compound  symmetry  system  functional  remark  theoretical E_gap [eV]  experimental value
C₂₁H₁₂OS₂  #13  -  DSH  -  2.35  -
Ag₅Se₂Cl  #12  -  QSGW  -  2.26  -
ZnAt2  I-42d  -  r2SCAN+rVV10  -  2.35  -
NaBrF₂  #166  -  HSE  -  3.28  -
Zr₃Mo₃Ge₂Si  #189  at the lattice parameters of Zr₃Ru₃Ge₂Si  r²SCAN  -  0.00  -
ordered AlAs₀.₂₅Sb₀.₇₅  #25  -  mBJ  -  1.48  -
LuCuO2  R-3m  -2.4% uniaxial strain along [1-100]  GGA-PBEsol  -  2.36  -
SeTe  #12  +2% biaxial strain parallel to (001), zero out-of-plane strain  MN12-SX  -  0.00  unstrained Se0.5Te0.5 (alloy, P3121): optical gap 0.75 eV (approximate, nominal composition, optical absorption)
ordered In₀.₅Al₀.₅P₀.₅Sb₀.₅  #11  biaxially strained by -1% in the (001) plane  HSE  -  0.00  -
C14 Laves phase TaCo₂  -  biaxially strained by +1.2% in the (101̄0) plane  MS-PBEl  -  0.00  -
ZrMo₂Se₄Te₂  #8  +3% biaxial strain parallel to (010), zero out-of-plane strain  HISS+SOC  -  0.00  -
WCrSi₄C₆  #156  biaxially strained by +0.8% in the (0001) plane  HSE  -  0.00  -
ordered Cd₀.₂Hg₀.₂Zn₀.₆S  #160  -  HSE  -  1.78  -
Ba₃TiAl₂O₉ (barium titanium aluminum oxide)  #164  at the lattice parameters of Sr₃TiAl₂O₉  GAM  -  0.00  -
Cu3Ga  Fm-3m  -  HISS  -  0.00  -
PbCd₃S₃Se  #160  P = 6 GPa  M06-SX  -  1.94  -
Co-Ag-Cu compound Co₂AgCu  #99  -  HSEsol  -  0.00  -
SnGeO₃  #63  -  GGA-PBEsol  doubtful  0.70  -
ordered BaIn₀.₅Al₀.₅  #160  -  WC  -  0.00  -
Tl₂RuCl₂Br₄  #12  -  PBEsol+DMFT  -  0.32  -
ordered CdSe₀.₅Te₀.₅  #156  applied [0001]–[112̄0] shear of +4.5%  GGA-PBEsol  doubtful: the gap is so narrow that the bands may be crossed or inverted  0.14  -
Ag₂ZnSiS₂Te₂  #5  -  sX-LDA  -  0.37  -
C12H10Cl2HgN2O4  P-1  at 1.5 GPa  r2SCAN+D3(BJ)-ATM  -  2.29  -
ordered Hf₀.₅Ti₀.₅IrCoGa  #115  at the lattice parameters of HfMnIr₂Co₂Ga₂  HSE  -  0.00  -
GaAlBSb₃  #8  -  M06-SX  -  0.71  -
ordered Sr₁.₅Ca₂.₅NiS₆  #155  -2.4% biaxial strain parallel to (112̄0), zero out-of-plane strain  HSE  -  0.95  -
Ta3TiMo2Pt2  I4mm  -  mBEEF  -  0.00  -
tetradymite-type Bi₂Te₂Se  #166  +0.75% uniaxial deformation along [11̄00]  HSE06+D3  -  0.61  unstrained Bi2Te2Se (kawazulite, rhombohedral tetradymite-type, R-3m): band gap 0.3 eV (single crystal, 295 K, infrared reflectance with Kramers-Kronig analysis)
Ca2Ag7AuP4  Pm  +2.4% biaxial strain in the (001) plane  r²SCAN  -  0.00  -
CeCu₃B (cerium copper boride)  #221  at the lattice parameters of CeRh₃B  r²SCAN  -  0.00  -
La-Pd-Al compound LaPdAl  #62  at the lattice parameters of GdPdAl  HSE  -  0.00  -
Zr4Fe2Pt2SbAs3  C2  -4.5% biaxial strain in the (100) plane, other dimensions held  vdW-DF  -  1.20  -